formula  symmetry  method  calculated energy band gap [eV]  measured
ordered Mg0.75Cd0.25Se  P-43m, cubic  HSE06 with spin-orbit coupling  2.90  -
Pb2ReO4F3  Pmn21, orthorhombic  r2SCAN+rVV10  3.91  -
gallium rhodium selenide GaRh3Se5  Pmn21, orthorhombic  hybrid DFT (HSE06)  0.41  -
sodium manganese oxide Na2MnO2  Cccm, orthorhombic  DFT (r2SCAN)  0.99  -
bismuth gold iodide BiAu3I6  R3, rhombohedral  G0W0 with spin-orbit coupling  2.18  -
strontium cobalt gallium oxide Sr2CoGa2O7  P-421m, tetragonal  hybrid DFT (HSE06)  2.69  -
MgAl2H8  P2  r2SCAN+rVV10  4.18  -
barium copper arsenide BaCu2As4  I4/mmm, tetragonal  hybrid DFT (HSE06)  0.00  -
La2SeS2  Pnma, orthorhombic  hybrid DFT (HSE06)  1.65  -
Pb2ZnTeO6  R3, rhombohedral  hybrid DFT (HSE06)  2.81  -
niobium molybdenum oxide Nb2Mo2O11  C2/m, monoclinic  hybrid DFT (HSE06)  2.00  -
mercury oxide HgO  Cmcm, orthorhombic  hybrid DFT (HSE06)  3.04  HgO (Pnma): band gap 2.19 eV (photoconductivity)
K2MnCl6  Fm-3m  r2SCAN+U  1.09  -
Pt2SeCl2  Imm2, orthorhombic  r2SCAN+rVV10  0.00  -
AgScSe2  P212121  hybrid DFT (HSE06)  1.60  -
potassium copper selenide KCuSe  P63/mmc, hexagonal  HSEsol  1.33  -
Na2SrBi2O5  P1  hybrid DFT (HSE06)  3.12  -
Ag2BaGeSe4  I222, orthorhombic  DFT (r2SCAN)  0.50  band gap 1.57 eV (orthorhombic)
H2Cl2O5  P1  DFT (r2SCAN)  4.00  -
cesium lithium aluminum fluoride Cs2LiAl3F12  R-3m, rhombohedral  an optimally tuned hybrid with spin-orbit coupling  13.30  -
CsRbPt  Pnma  DFT (PBE)  1.50  -
HgAl2S4  I-4  DD-RSH-CAM with spin-orbit coupling  3.76  -
SrCd(SeO4)2  P321  DFT (r2SCAN)  3.57  -
sodium lithium nitride NaLi2N  R-3m, rhombohedral  hybrid DFT (HSE06)  0.50  -
tantalum selenide TaSe4  C2/m, monoclinic  r2SCAN+rVV10  0.00  -
K2MgCl2F2  I4/mmm  DFT (r2SCAN)  6.47  -
rubidium tin arsenide RbSnAs  P63mc, hexagonal  hybrid DFT (HSE06)  0.77  -
ordered K0.5Li0.5F  P4/mmm, tetragonal  DFT (r2SCAN)  5.96  -
thallium indium molybdenum oxide TlInMo2O8  P-3m1, trigonal  hybrid DFT (HSE06)  5.22  -
potassium sodium antimonide KNa2Sb  Fm-3m, cubic  hybrid DFT (HSE06)  1.41  band gap 1.0 eV
cubic Sr2CaWO6  -  r2SCANh  4.11  Sr2CaWO6 (double perovskite, P21/c): band gap 3.51 eV (powder, optical gap quoted from earlier work)
silver niobium selenide AgNbSe2  P63/mmc, hexagonal  hybrid DFT (HSE06)  0.36  -